PBE predicts that cubic CaZrO3 in Pm-3m has a cell volume per atom of 14.2 Å^3/atom. As measured, it has a volume of 12.99 Å³/atom (diffraction).
PBEsol predicts that rock-salt CsH in Fm-3m has a crystallographic density Dx of 3.627 g cm⁻³, an average nearest-neighbor distance ⟨dNN⟩ of 3.130 Å, a cell parameter a of 6.259 Å and a mean bond length between the Cs site and its 6 nearest neighbours of 3.130 Å. Experiment gives it a density of 3410 kg/m³ (298 K) and a = 6.38 Å (NaCl type (B1)).
PBE predicts that LaSc3N4 in Cmmm (P-1 order) has a crystallographic density Dx of 5.139 g cm⁻³, an average nearest-neighbor distance ⟨dNN⟩ of 2.320 Å, a cell parameter a of 6.733 Å, a cell parameter along the b axis of 9.488 Å and a lattice constant c of 3.336 Å.
HSE06@PBE gives Cd2SSe in P-4m2 (+1.5% biaxial strain in the (001) plane) a theoretical energy band gap of 1.59 eV.
SevenNet-l3i5 (machine-learned potential) predicts that Hg2MgSeTe2 in I-4m2 has a heat of formation of -0.41 eV per atom.
LDA+SOC gives AgInB2C2 in P-3m1 (at 3 GPa) a DOS within ~0.2 eV of EF of 0.188 states/eV per atom.
MACE-MPA-0 (machine-learned potential) gives PbHfO3 in Pm-3m (on the lattice of PbTiO3) a bulk elastic modulus of 285 GPa. Experiment gives unstrained PbHfO3 (orthorhombic perovskite, Pbam) a bulk modulus of 142 GPa.
B3LYP gives Ga2AlP2As in P3m1 a theoretical energy band gap of 2.42 eV.
LDA predicts that Cu2InAlTe4 in I-4 (+1.2% uniaxial strain along [110]) has a theoretical direct gap Eg,dir of 0.402 eV.
PBE gives MnRh2Lu in Fm-3m (on the lattice of MnRh2Ti) a DOS within ~0.2 eV of EF of 0.425 states/eV per atom, an average electron speed at the Fermi level of 2.854 10⁵ m/s, an electron spin polarization in an energy window around EF of 37.32 % and a largest local magnetic moment (spin contribution) of 3.591 μ_B.
TPSS predicts that rock-salt SiC has a theoretical energy band gap of 0.00 eV. Experimentally, SiC (4H, P63mc) has a band gap of 3.26 eV (300 K).
r2SCAN predicts that KScCuO3 in Imm2 has a cell volume per atom of 12.3 Å^3/atom.
vdW-DF-cx predicts that SnSi2O6 in C2 (-0.8% biaxial strain in the (001) plane) has a cell volume per atom of 13.2 Å^3/atom.
r2SCAN gives BeCd4Zn3Te8 in Pm (+2% biaxial strain in the (100) plane) a theoretical energy band gap of 1.52 eV.
PBE gives LaAlSc2O6 in P3m1 a directional harmonic mean hole mass ⟨1/mh*⟩⁻¹ of 1.401 mₑ.
PBE+D3(BJ) gives zinc-blende CuBr (-1% uniaxial strain along [111]) a theoretical energy band gap of 0.96 eV. In the lab, unstrained CuBr (F-43m) shows a band gap of 3.08 eV.